Simulation summary

Formula; Symmetry; System; lab value; Theory; Remark; Result
ZrNa4CO6; No. 5; +1.5% biaxial strain in the (010) plane; -; PBE; -; calculated smallest direct gap 3.541 eV
Cu3CdO4; No. 6; at 5 GPa; -; PET-OMat-S (machine-learned potential); -; volume 12 Å³/atom
C5Si; No. 156; -0.75% biaxial strain in the (0001) plane; -; PBEsol; -; "lattice constant a 2.695 Å; lattice constant c 6.764 Å; density 3.441 g/cm³; mean distance to the nearest neighbour 1.582 Å; shortest distance from C to its first shell of neighbours 1.524 Å; longest distance from C to its first shell of neighbours 1.638 Å"
InYN2; No. 6; -; -; PBEsol; -; electron effective mass 0.15 m_e
α-NaOH; Cmcm; -; b = 11.378 Å (294 K, X-ray diffraction, on the paper's own axes); PBE; doubtful; "lattice constant b 11.47 Å; mean distance to the nearest neighbour 1.426 Å"
PtIrGe2; No. 31; +1.6% biaxial strain in the (001) plane; -; r²SCAN; -; "lattice constant a 3.741 Å; lattice constant b 5.640 Å; lattice constant c 6.138 Å; density 13.66 g/cm³; mean distance to the nearest neighbour 2.479 Å; shortest distance from Ir to its first shell of neighbours 2.493 Å"
FePt2Ni9; Cmmm; -; -; SevenNet-0 (machine-learned potential); -; lowest optical phonon at the zone centre (negative if imaginary) 59.29 cm⁻¹
ordered Ga0.5Al0.5N; No. 156; +2% biaxial strain in the (0001) plane; -; PBE; doubtful: it includes the strain energy of another functional's geometry; energy relative to the unstrained cell 2.908 meV/atom
ZnCuMg2O4; No. 160; -; -; SevenNet-l3i5 (machine-learned potential); without LO-TO splitting; highest zone-center phonon 564 cm-1
SrCeO3 (strontium cerium oxide); No. 156; +2.4% biaxial strain in the (0001) plane, other dimensions held; -; CHGNet 0.3.0 (machine-learned potential); -; "energy relative to the unstrained cell 15.10 meV/atom; mean in-plane stress, positive in tension 5.779 GPa"
MgCdSe2; P3m1; -; -; PBEsol; -; calculated smallest direct gap 1.295 eV
θ-TaN; P-6m2; -; -; revTPSS; -; density of states within about 0.2 eV of the Fermi level 0.033 states/eV per atom
NiLaRbO3; No. 44; at 2 GPa; -; LAK; -; calculated band gap 1.1 eV
ordered AlP0.75As0.25; No. 8; +3.6% biaxial strain in the (001) plane, other dimensions held; -; GW (G0W0@PBE); -; calculated smallest direct gap 2.386 eV
Ni5Pd3; No. 6; +2.4% biaxial strain in the (001) plane, other dimensions held; -; PBEsol; -; calculated band gap 0.0 eV
ordered In0.25Ga0.75N; No. 156; -3% uniaxial strain along [0001]; -; mBJ; -; hole mass (harmonic mean over directions) 0.726 m_e